{"formula": "Ta3Nb2C5", "sg": "C2/m", "xc": "PET-OMat-S (machine-learned potential)", "energy of formation [eV/atom]": -0.60}
{"formula": "FeB-type HfSi", "sg": "Pnma", "case": "Nb substituting for Hf, 12.5% Nb", "xc": "PBE", "density of states within about 0.4 eV of the Fermi level [states/eV per atom]": 0.322}
{"formula": "Cs3RbBr2I2", "sg": "No. 166", "xc": "PET-MAD-S 1.6 (machine-learned potential)", "bulk modulus [GPa]": 10}
{"formula": "In6AlGaN8", "sg": "No. 8", "xc": "PBE", "density [g/cm³]": 6.349, "mean distance to the nearest neighbour [Å]": 2.050, "lattice constant a [Å]": 11.25, "lattice constant b [Å]": 6.923, "lattice constant c [Å]": 8.237, "β of the conventional cell [°]": 132.9}
{"formula": "Hf2TiGeO8", "sg": "No. 3", "xc": "PBEsol", "mean distance from Ti to its 6 nearest neighbours [Å]": 1.973, "mean distance from Ge to its 6 nearest neighbours [Å]": 1.919}
{"formula": "Ti3CN2", "sg": "No. 164", "xc": "PBE", "density of states within about 0.2 eV of the Fermi level [states/eV per atom]": 0.385, "shear modulus (Hill average) [GPa]": 191.4, "Young's modulus (Hill average) [GPa]": 463.9, "elastic constant C11 [GPa]": 518.2, "elastic constant C12 [GPa]": 137.6, "elastic constant C13 [GPa]": 149.9}
{"formula": "fct CoPt(1 1 0) slab", "case": "3.8-Å-thick slab", "xc": "PBE", "density of states within about 0.2 eV of the Fermi level [states/eV per atom]": 1.412, "spin polarisation near the Fermi level [%]": -72.74, "largest spin moment on one atom [μB]": 2.097}
{"formula": "MnP-type CrP", "lab value": "a = 5.366, b = 3.13, c = 5.94 Å (diffraction, on the paper's own axes), density = 5.49 g/cm³ (X-ray)", "xc": "PBEsol", "lattice constant a [Å]": 5.280, "lattice constant b [Å]": 3.016, "lattice constant c [Å]": 5.889, "density [g/cm³]": 5.875, "mean distance to the nearest neighbour [Å]": 2.283, "shortest distance between two atoms [Å]": 2.283}
{"formula": "ZrTiNbN3", "sg": "No. 107", "case": "V_{N}⁰ (next to 1 Nb, 4 Ti and 1 Zr), biaxially strained by -1% in the (001) plane, cell of 30 atoms", "xc": "PBE", "mean outward shift of the defect site's first shell of neighbours [Å]": 0.093, "largest shift of a host atom [Å]": 0.109}
{"formula": "GaAlO3(11-20) slab", "sg": "No. 161", "case": "4.9-Å-thick slab", "lab value": "GaAlO3 (alloy, R-3c): band gap = 6.45 eV (film, XPS energy-loss onset)", "xc": "PBE+D3(BJ)", "calculated smallest direct gap [eV]": 2.048}
{"formula": "KLaTi2O6", "sg": "No. 121", "xc": "r²SCAN", "energy of formation [eV/atom]": -3.36}
{"formula": "Na4Ta2NbBiO12", "sg": "I4/mmm", "xc": "MACE-MPA-0 (machine-learned potential)", "remark": "doubtful: the cell and its end members may not have kept one structure", "energy of mixing from Na2TaNbO6 and Na2TaBiO6 in the P4/mmm structure [meV/atom]": -3.618}
{"formula": "PdPtSTe", "sg": "No. 25", "case": "Bi_{Pt}, dopant: Bi, 25%", "xc": "PBE", "remark": "doubtful: the average over energy may be far from the value at the Fermi level itself, and can even change the other way", "density of states within about 0.4 eV of the Fermi level [states/eV per atom]": 0.257}
{"formula": "orthorhombic RuB2", "xc": "revTPSS", "density of states within about 0.4 eV of the Fermi level [states/eV per atom]": 0.245}
{"formula": "CoTi", "sg": "Pm-3m", "case": "(110) surface, 6.2 Å film", "xc": "PBE", "remark": "doubtful: it includes the strain energy of another functional's geometry", "surface energy [J/m2]": 1.71}
{"formula": "CaNiZnP2", "sg": "No. 119", "case": "Pt_{Ni}, on 1 of 5 sublattice sites", "xc": "rVV10", "density of states within about 0.4 eV of the Fermi level [states/eV per atom]": 0.388}
{"formula": "Mn2GaAl", "sg": "Pmmm", "case": "(110) surface, 10.9 Å film", "xc": "PW91", "remark": "doubtful: it includes the strain energy of another functional's geometry", "surface energy [J/m2]": 1.51}
{"formula": "D022 TiAl3(1 0 0) slab", "sg": "No. 139", "case": "3.8-Å-thick slab", "xc": "PET-OMat-S (machine-learned potential)", "surface energy [J/m2]": 1.64}
{"formula": "P-AuBr", "case": "with -1.6% equibiaxial strain applied parallel to (001)", "lab value": "unstrained AuBr (P42/ncm): a = 4.296, c = 12.146 Å (diffraction)", "xc": "PBE+D3(BJ)", "lattice constant a [Å]": 4.138, "lattice constant c [Å]": 12.60}
{"formula": "hcp Cu(0001) slab", "sg": "No. 194", "case": "6.2-Å-thick slab", "lab value": "Cu (fcc, Fm-3m): work function = 4.65 eV (polycrystal, photoelectric)", "xc": "r²SCAN", "work function [eV]": 4.82}
{"formula": "Ge2STe(0 1 0) slab", "sg": "No. 8", "case": "8.0-Å-thick slab", "xc": "HSE06", "electron affinity [eV]": 3.90}
{"formula": "TaNbMo2As8", "sg": "No. 1", "xc": "PET-OMAD-S (machine-learned potential)", "bulk modulus [GPa]": 136}
{"formula": "ScGaAl2N4", "sg": "Pm", "case": "Cd substituting for Ga, 1 in 4", "xc": "r²SCAN", "net spin moment of the cell [μB]": 1, "largest spin moment on one atom [μB]": 0.149}
{"formula": "β-Si3N4(0001) slab", "sg": "No. 176", "case": "4.4-Å-thick slab", "lab value": "Si3N4 (amorphous): electron affinity = 2.1 eV", "xc": "HSE06@PBE", "electron affinity [eV]": 4.03}
{"formula": "BaZrPI", "sg": "No. 160", "xc": "PET-OMat-S (machine-learned potential)", "elastic constant C44 [GPa]": 19.34, "Poisson's ratio (Hill average)": 0.284, "longitudinal speed of sound in a polycrystal [km/s]": 3.563, "transverse speed of sound in a polycrystal [km/s]": 1.956, "elastic Debye temperature [K]": 209.8}
{"formula": "MgZnSSe(11-20) slab", "sg": "No. 156", "case": "8.1-Å-thick slab", "xc": "LDA", "calculated band gap [eV]": 2.53}
{"formula": "CsOs2O6", "sg": "I41/amd", "case": "K substituting for Cs, 1 in 4", "xc": "PBEsol", "remark": "doubtful: it includes the strain energy of another functional's geometry", "substitution energy [eV]": 0.52}
{"formula": "BeCdSn2P4(1 0 0) slab", "sg": "No. 82", "case": "8.5-Å-thick slab", "xc": "HSE06@PBE", "calculated smallest direct gap [eV]": 1.542}
{"formula": "YSi2TaO8", "sg": "No. 119", "xc": "PBE", "lattice constant a [Å]": 6.727, "lattice constant c [Å]": 5.987}
{"formula": "HfTiSi2(0 1 0) slab", "sg": "No. 11", "case": "3.7-Å-thick slab", "xc": "PBEsol", "surface energy [J/m2]": 2.14}
{"formula": "RuCoNiAl", "sg": "No. 216", "xc": "PBEsol", "lowest optical phonon at the zone centre (negative if imaginary) [cm⁻¹]": 208.1}
{"formula": "BiSb3Te6", "sg": "No. 6", "case": "two-dimensional crystal, 1L", "xc": "HSE06", "electron affinity [eV]": 4.14}